First-principles data

According to optB86b-vdW, ScInN2 in R-3m (+1.6% biaxial strain in the (0001) plane) has an energy relative to the unstrained structure of 7.769 meV/atom and an average in-plane normal stress (+ tensile, − compressive) of 6.441 GPa.

At the GFN1-xTB (tight binding) level, InGa<sub>2</sub>AlP<sub>4</sub> in P-42m shows a volume of 23 Å³/atom.

At the GGA-PBEsol level, InGaB2N4 in Amm2 (remark: without LO-TO splitting) shows a highest-frequency Γ mode without LO–TO splitting of 928 cm-1.

According to r²SCAN, Lu2TeS in R-3m has a bulk resistivity at room temperature of 65 μΩ·cm.

According to GGA-PBEsol, TiPtAuLi in I-4m2 (on the lattice of TiPtAuCu) (remark: doubtful) has a phonon-limited basal-plane resistivity at room temperature of 23.66 μΩ·cm, a phonon contribution to the c-axis resistivity at room temperature of 51.25 μΩ·cm, an electron-phonon coupling parameter of 0.095 and a mean free path of electrons at room temperature of 17.85 nm.

At the GGA-PBEsol level, TiW<sub>2</sub>C<sub>2</sub> in Immm (remark: without LO-TO splitting) shows a highest-frequency Γ mode without LO–TO splitting of 708 cm-1.

At the MACE-MPA-0 (machine-learned potential) level, BaIn<sub>2</sub>PbO<sub>6</sub> in R-3 shows an E<sub>form</sub> of -1.8 eV atom⁻¹.

According to DFT-LDA, GaAl<sub>3</sub>N<sub>2</sub>P<sub>2</sub> in Pm (+1.5% uniaxial strain along [001]) has a theoretical lowest direct bandgap of 0.645 eV.

According to SevenNet-l3i5 (machine-learned potential), LaSc2Cu in P4mm has a Voigt–Reuss–Hill shear modulus of 17.95 GPa, an aggregate Young's modulus Y (VRH) of 47.64 GPa, a C<sub>11</sub> of 72.38 GPa, a C<sub>12</sub> of 25.47 GPa, a C<sub>13</sub> of 37.08 GPa and a C<sub>33</sub> of 68.75 GPa.

According to PET-OMat-S (machine-learned potential), Mg2Hf2As3P in Pm has a K<sub>0</sub> of 81 GPa.

According to WC, chalcopyrite ZnSiP<sub>2</sub> in I-42d has a theoretical bandgap energy of 1.2 eV. When ZnSiP2 (I-42d) is measured, the band gap is 2.1 eV (chalcopyrite, earlier experiments on single crystals).

According to HSE, YBi<sub>3</sub>O<sub>4</sub>Se<sub>2</sub> in Amm2 has a theoretical bandgap energy of 2.2 eV.

According to r²SCAN, Au<sub>3</sub>Cu in P4/mmm (remark: without LO-TO splitting) has a highest-frequency Γ mode without LO–TO splitting of 191 cm-1.

According to MACE-MPA-0 (machine-learned potential), CsAg2RhCl6 in R-3, #148 has an E<sub>form</sub> of -1.0 eV atom⁻¹.

According to LDA+U, VBr<sub>2</sub> in P-3m1 has a largest single-site spin moment (m<sub>max</sub>) of 2.719 Bohr magnetons.

At the r²SCAN level, beta-Mg<sub>2</sub>V<sub>2</sub>O<sub>7</sub> (-0.8% uniaxial strain along [100]) shows a longest Mg–X distance (X = first-shell neighbor) of 2.251 Å and a ⟨ε<sub>⊥</sub>⟩ of 0.301 %.

At the GGA-PBEsol level, V<sub>10</sub>InGa in C2/m (+2% biaxial strain in the (100) plane, other dimensions held) shows a lowest optical phonon frequency at Γ (imaginary shown as negative) of 67.12 cm-1.

According to MACE-MPA-0+D3(BJ) (machine-learned potential), In<sub>4</sub>SeS<sub>3</sub> in Cm has a Voigt–Reuss–Hill shear modulus of 20.83 GPa, an aggregate Young's modulus Y (VRH) of 52.33 GPa and a Poisson's ratio (Voigt–Reuss–Hill average) of 0.256.

At the r²SCAN+D4 level, Al4CN2O in I-42m (remark: without LO-TO splitting) shows a highest-frequency Γ mode without LO–TO splitting of 844 cm-1.

At the r²SCAN-L level, Mg6LaHf in P4/mmm shows a volume of 24 Å³/atom.

At the r²SCAN+rVV10 level, CsRbTl<sub>2</sub>Hg<sub>2</sub>S<sub>4</sub> in P2 (remark: doubtful: it relaxed to a cell whose proportions differ from the given one's by over 8%) shows a volume of 32 Å³/atom.

According to DFT-LDA, In2S3 in C2/m has an E<sub>form</sub> of -0.7 eV atom⁻¹. When In2S3 (I41/amd) is measured, the formation enthalpy is -355.6 kJ/mol, or -0.7371 eV/atom (298 K).

At the DFT-LDA level, HfIr<sub>2</sub>In in P4/mmm shows an E<sub>form</sub> of -0.6 eV atom⁻¹.

At the r²SCAN level, GaBP<sub>2</sub> in R3m (remark: without LO-TO splitting) shows a highest-frequency Γ mode without LO–TO splitting of 730 cm-1.

At the r²SCAN level, K3AgZn2Se4 in Cm shows a volumetric mass density of 4.076 g/cm3, a nearest-neighbor distance averaged over all atoms of 2.717 Å, a lattice parameter a of 13.95 Å, a b-axis lattice constant of 6.438 Å, a lattice constant c of 6.960 Å and a β (conventional cell) of 118.9 deg.

At the r²SCAN level, 4H-ZnS (-1% uniaxial strain along [11-20]) shows an ε(0) of 8. In experiments on unstrained ZnS (phase not stated), the static permittivity is 8.3 (300 K).

According to PET-MAD-S 1.6 (machine-learned potential), GaN (remark: without LO-TO splitting) has a highest-frequency Γ mode without LO–TO splitting of 683 cm-1. Measurements on GaN (P63mc) find a highest zone-centre phonon of 692 cm⁻¹ (300 K, inelastic x-ray scattering).

At the optPBE-vdW level, arsenopyrite-type RuSbS shows a theoretical bandgap energy of 0.9 eV.

At the PBEsol+D3(BJ) level, Rb<sub>2</sub>PI<sub>5</sub> in I4mm shows an E<sub>form</sub> of -1.1 eV atom⁻¹.

According to OFR2, CoSi in Pnma (+1% uniaxial strain along [010], other dimensions held) has an electronic density of states near the Fermi level (within about 0.2 eV) of 0.549 states/eV per atom, an energy relative to the unstrained structure of 0.606 meV/atom and a σ (uniaxial, tension positive) of 2.252 GPa.

According to EV93, CdMg2PbTeSSe2 in P1 has a m<sub>e</sub>* of 0.37 m₀.

According to r²SCAN, Au3Ag2 in C2/m (+1.2% biaxial strain in the (001) plane) (remark: without LO-TO splitting) has a highest-frequency Γ mode without LO–TO splitting of 144 cm-1.